DFT results

r2SCAN gives Mn3O4 (Pbam) a net magnetic moment of 0.00 μB per atom. In the lab, Mn3O4 (spinel) shows a saturation moment per atom of 0.264 μB. PBEsol predicts that NdSn4Sb4 (P-3m1) (remark: 4f moments left out) has a net magnetic moment of 0.00 μB per atom. r2SCAN gives As8 Au1 Ni3 (R3̄) a density of 8.01 g/cm³, an energy above competing phases of 20 meV/atom, a cohesive energy of 3.56 eV/atom and a states at Fermi level of 0.29 per eV per atom. r2SCAN gives KLiPt (P4/nmm) a volume of 23.4 Å³ per atom. r2SCAN gives barium silicide (BaSi₂) (P4₃32) a net magnetic moment of 0.00 μB per atom. GW (G0W0 from r2SCAN) predicts that perovskite potassium magnesium hydride has a theoretical band gap of 5.23 eV. r2SCAN predicts that As1 O6 Re2 (C2/c) has a volume of 11.8 Å³ per atom. r2SCAN gives cubic Na3SbSe4 (I-43m) a density of 3.99 g/cm³, an energy above competing phases of -5 meV/atom and a cohesive energy of 2.87 eV/atom. r2SCAN gives Ca1 K2 Mg1 P2 (Ibam) a theoretical least direct gap of 2.32 eV. r2SCAN+rVV10 gives Ag2 Hg1 S4 Sn1 (P4̄2c) a shear modulus of 12 GPa and a Young's modulus of 33 GPa. an optimally tuned hybrid (PBE-based) predicts that dimagnesium silicate (Mg₂SiO₄) (Fd3̄m) has a theoretical excess of the least direct gap over the band gap, by the optimally tuned hybrid of 0.02 eV, a tuned share of exact exchange at short range of 35.3 % and a spread of the Wannier function that it's tuned on of 0.85 Å². PBE gives Gd2RhPd3Sn2 (Pn-3m) a shear modulus of 21.9 GPa and a Young's modulus of 62 GPa. r2SCAN gives Sr2CrTaO6 (Fm-3m) a density of 6.83 g/cm³, an energy above competing phases of -63 meV/atom and a cohesive energy of 6.36 eV/atom. r2SCAN+rVV10 predicts that yttrium oxide iodide (YOI) (P4/nmm) has a density of 5.44 g/cm³, an energy above competing phases of -121 meV/atom and a cohesive energy of 5.93 eV/atom. r2SCAN predicts that MgCu2-type ScNi₂ has a shear modulus of 67.3 GPa and a Young's modulus of 177 GPa. r2SCAN+U fit to orders, Monte Carlo predicts that barium nickel tetrafluoride (BaNiF₄) (Cmc2₁) has a Néel temperature by the fit to orders of 48 K. Experimentally, BaNiF4 (Cmc21) has a Néel temperature of 70 K (BaMnF4 type, antiferromagnetic order below this temperature, magnetic susceptibility). r2SCAN predicts that B2 Ca1 S4 (I4̄) has a least direct gap in r2SCAN, from whose bands the model starts of 4.01 eV. PBE gives Cs2HfTe3 (Cmcm) (no spin) a formation energy of -1.04 eV per atom. PBEsol+DMFT at 600 K, paramagnetic gives Ba2FeRuO6 (P-6m2) (double counting: following, kelvin: 600) a gap of the paramagnet by DMFT of 0.8 eV, a paramagnet's largest lasting local moment along one axis by DMFT of 4.6 μB and a largest instantaneous local moment along one axis by DMFT of 4.66 μB. r2SCAN gives GeO2 (I-4) a volume of 22.6 Å³ per atom. When GeO2 (P42/mnm) is measured, the volume is 9.21 Å³/atom (diffraction). r2SCAN+rVV10 predicts that SrAuCl (Pnma) has a shear modulus of 14 GPa and a Young's modulus of 37 GPa. r2SCAN+U fit to orders, Monte Carlo predicts that Co1 Cs1 O2 (Pnma) (transition: Néel) has a Néel temperature by the fit to orders of 783 K. Experiment gives Co1 Cs1 O2 (Cmce) a Néel temperature of 423.7 K (by muon-spin relaxation). r2SCAN predicts that Ni1 Si1 Sr2 (C2/m) (ISPIN = 1) has a density of 3.33 g/cm³, a cohesive energy of 3.61 eV/atom and a states at Fermi level of 0.864 per eV per atom. r2SCAN+U+rVV10 predicts that Cl8 Cr1 Tl5 (Cmmm) has a volume of 34.3 Å³ per atom.